First-principles data

dhcp Co (P63/mmc), (0001) surface, 13.9 Å film / r²SCAN / work function φ 5.11 eV [experimental value: Co (hcp, P63/mmc): work function 5.1 eV ((0001) face, 300 K, photoemission)]
(0001) trigonal tellurium surface (P3221, trigonal), film thickness 9.9 Å / GGA-PBE / work function φ 4.48 eV [experimental value: Te (A8, P3121): work function 4.76 eV (photoelectric)]
Mo3WSe2Te6, sheet / GGA-PBEsol (remark: doubtful) / work function φ 4.51 eV
SnGeSb4Se8, Si dopant on a Sb site (site 3 of 4) in a sheet, doped with 12.5% silicon / GGA-PBE (remark: doubtful) / work function φ 5.19 eV
(010) Ni2GeSi surface (Pmc21, orthorhombic), film thickness 5.7 Å / LDA / work function φ 4.49 eV
(110) fcc palladium surface, film thickness 21.9 Å / LDA / work function φ 5.22 eV [experimental value: work function 5.13 eV ((110) face, Experiment quoted from Yagi et al.)]
NbTaS2Se2 (C2/m, monoclinic), ultrathin sheet, 2 layers thick / PBE+D3(BJ) / work function φ 5.00 eV
(100) Al2Ti surface (Cmmm, orthorhombic), film thickness 9.8 Å / r²SCAN / work function φ 4.22 eV